According to HSE06@PBE, a 2D sheet of GaInSe2 (uniaxial Δa/a0 = +0.8%, with a the shortest lattice vector) has a theoretical lowest direct band-gap energy E_dir of 2.561 eV.
According to r2SCAN, SnGeSi3 (R3m) has a theoretical lowest direct band-gap energy E_dir of 0.223 eV.
At the mBJ level, ZnCdS2 (P3m1, #156) (+0.5% isotropic strain within the (0001) plane) shows a theoretical lowest direct band-gap energy E_dir of 2.883 eV.
According to HSE06@PBE, W2SSe3 (P2/m, #10) ((001) in-plane biaxial strain of +2%, no out-of-plane cell relaxation) has a theoretical lowest direct band-gap energy E_dir of 1.743 eV.
According to GW (G0W0 from PBE), ZrGeSi2O8 (Pm, #6) has a theoretical lowest direct band-gap energy E_dir of 3.410 eV.
At the GW (G0W0 from PBE) level, InAl2Sb3 (P3m1) (+1% uniaxial strain along [0001]) shows a theoretical lowest direct band-gap energy E_dir of 1.181 eV.
At the vdW-DF-cx level, InSc4YN6 (Amm2, #38) shows a theoretical lowest direct band-gap energy E_dir of 1.017 eV.
According to PBEsol, Hf3SiO8 (Cmmm, #65) has a theoretical lowest direct band-gap energy E_dir of 2.716 eV.
At the LDA level, t-Se shows a theoretical lowest direct band-gap energy E_dir of 0.231 eV. In experiments on Se (P3221), the smallest direct gap is 1.95 eV (at an unstated temperature).
At the GW (G0W0 from LDA) level, rock-salt ZnO ((001) in-plane biaxial strain of +1.6%, no out-of-plane cell relaxation) shows a theoretical lowest direct band-gap energy E_dir of 3.444 eV. In the lab, unstrained ZnO (P63mc) shows a band gap of 3.44 eV (0 K).
According to HSEsol, HfZrPbBaO6 (Pmm2, #25) (cell parameters taken from BaPbZrTiO6) has a theoretical lowest direct band-gap energy E_dir of 5.197 eV.
At the PBEsol level, CaHgOSe (P3m1, #156) shows a theoretical lowest direct band-gap energy E_dir of 0.221 eV.